First-principles data

| Compound | Space group | Case | measured | Functional | Result |
|---|---|---|---|---|---|
| LiCuBe6Al | I41md, tetragonal | spin-orbit: if heavy | - | r²SCAN | phonon-limited resistivity at 300 K along the best direction in r2SCAN, with any correction for spin-orbit coupling 13.16 μΩ cm; ratio of the highest to the lowest resistivity by direction in r2SCAN, with any correction for spin-orbit coupling 1.04; phonon-limited resistivity at 77 K by Ziman's formula in r2SCAN, with any correction for spin-orbit coupling 0.60 μΩ cm; rise of the phonon-limited resistivity with temperature at 300 K 0.526 % per K; Drude lifetime of the electrons at 300 K in r2SCAN, with any correction for spin-orbit coupling 15.6 fs; plasma energy in r2SCAN, with any correction for spin-orbit coupling 4.85 eV |
| iron monoboride | Pnma, orthorhombic | - | bulk modulus 248 GPa (powder, X-ray diffraction in a diamond anvil cell to 24 GPa) | GGA-PBEsol | bulk modulus 318 GPa |
| CuIn2PS2 | I-4m2, tetragonal | temperature: 300 | - | Boltzmann equation in the hybrid HSE06 | mean lattice thermal conductivity at 300 K by the Boltzmann equation in HSE06 8.41 W/(m K); lattice thermal conductivity in its worst direction at 300 K by the Boltzmann equation in HSE06 7.33 W/(m K); ratio of the best direction's lattice thermal conductivity to the worst's at 300 K by the Boltzmann equation in HSE06 1.22; mean width of the phonons, as a share of their frequency, in HSE06 at 300 K 2.3 %; share of the lattice thermal conductivity that is tunnelling between modes at 300 K by the Boltzmann equation in HSE06 1.13 % |
| Suzuki-type Li6MgCl8 | - | - | - | HSE | volume 18 Å³ per atom |
| HfMnCo2 | Fm-3m, cubic | - | - | GGA-PBEsol | phonon-limited resistivity at 300 K along the best direction 13.59 μΩ cm; mean spin polarisation of a current that phonons alone scatter -20 %; size of the mean spin polarisation of a current that phonons alone scatter 20 %; largest spin polarisation along any direction of a current that phonons alone scatter 20 % |
| La2Be2SiO7 | P21, monoclinic | - | - | Boltzmann equation in r2SCAN | share of the lattice thermal conductivity that is tunnelling between modes at 300 K by the Boltzmann equation in r2SCAN 11.96 %; ratio of the best direction's lattice thermal conductivity to the worst's at 300 K by the Boltzmann equation in r2SCAN 1.22; lattice thermal conductivity in r2SCAN at 300 K in the worst direction 3.50 W/(m K); mean width of the phonons, as a share of their frequency, at 300 K by the Boltzmann equation in r2SCAN 2.13 %; mean lattice thermal conductivity at 300 K by the Boltzmann equation in r2SCAN 3.89 W/(m K) |
| SiSeS | Pmmn | carriers: electrons | - | PBEsol, with HSE06's band energies | electron mobility from full matrix elements, along the best axis 290 cm²/(V s); weighted electron mobility, the mobility times the density-of-states mass to the power 3/2 69 cm²/(V s); momentum relaxation time of electrons 43 fs; size of the Seebeck coefficient with 10¹⁸ electrons per cm³, by that model 350 μV/K; acoustic phonons' share of the electrons' resistance, to the nearest 5% 25 %; electrons' density-of-states mass on HSE06's bands 0.48 mₑ |
| Ca4YO5 | I4/m, tetragonal | (100) surface | - | r²SCAN | surface energy 0.8 J/m² |